First-principles data

We ran optB88-vdW on CdMnSe₂ in C2/m (+1% (010) biaxial strain) and found that its magnetization M is 0.00 μ_B/atom.

We ran GW (G0W0@PBE) on titanium orthosilicate in Cmmm (uniaxial strain ε = +3% along [001]) and found that its calculated electronic band gap is 2.86 eV.

When CdHgZnSe3 in Imm2 (-1.5% uniaxial strain along [100]) is calculated with DFT (PBEsol), the unit-cell parameter a is 4.125 Å, the b lattice parameter is 4.193 Å, the cell parameter along the c axis is 18.17 Å, the crystallographic density Dx is 6.501 g cm⁻³, the average nearest-neighbour interatomic distance is 2.543 Å and the shortest Cd nearest-neighbour distance is 2.614 Å.

We ran DFT (PBE) on CdZnS2 in P-4m2 (-1.5% biaxial strain in the (001) plane) and found that its lowest optical phonon frequency at Γ (imaginary shown as negative) is 59.49 cm^-1, its ε∞ (isotropic average) is 6.124 and its long-wavelength refractive index n∞ averaged over polarisation directions is 2.475.

When calcite-type scandium orthoborate (+3.6% shear deformation between [0001] and [1-100]) is calculated with DFT (PBEsol), the ε∞ (isotropic average) is 3.956 and the long-wavelength refractive index n∞ averaged over polarisation directions is 1.989. In experiments on unstrained ScBO3 (R-3c), the refractive index is 1.78 (at 589 nm, least principal value, handbook value in mineralogists' notation).

We ran optB88-vdW on gallium monophosphide in P6₃/mmc and found that its atomic volume is 24.9 Å3/atom. Experiment gives GaP (F-43m) a volume of 20.24 Å³/atom (diffraction).

When Al5P3As2 in I-4m2 (-2.25% biaxial strain in the (110) plane) is calculated with AM05, the calculated minimum direct energy gap is 1.330 eV.

When TaWAs₂ in Pmm2 (uniaxial strain ε = -1.5% along [001]) is calculated with BLYP, the density of states within about 0.2 eV of the Fermi energy is 0.397 states/eV per atom and the average Fermi velocity is 4.529 10⁵ m/s.

When Ba₂CoNiSe₄ in P4mm is calculated with DFT (PBE), the density of states within about 0.2 eV of the Fermi energy is 0.649 states/eV per atom, the spin polarization P close to the Fermi level is -14.65 % and the maximum spin magnetic moment on a single atom is 0.583 μ_B.

When ZnCdSi₂O₆ in R3 (at 10 gigapascals) is calculated with DFT-LDA, the atomic volume is 9.0 Å3/atom.

When TeMoO₆ in I4/m is calculated with DFT (PBEsol), the atomic volume is 13.1 Å3/atom.

We ran SevenNet-l3i5 (machine-learned potential) on GeTaCSn in P3m1 and found that its elastic tensor component C44 is 20.45 GPa, its Poisson's ratio from the Hill-averaged bulk and shear moduli is 0.401, its longitudinal sound velocity vl (polycrystalline) is 3.835 km s⁻¹, its vt (polycrystal) is 1.557 km s⁻¹ and its Debye temperature (elastic) is 195.4 K.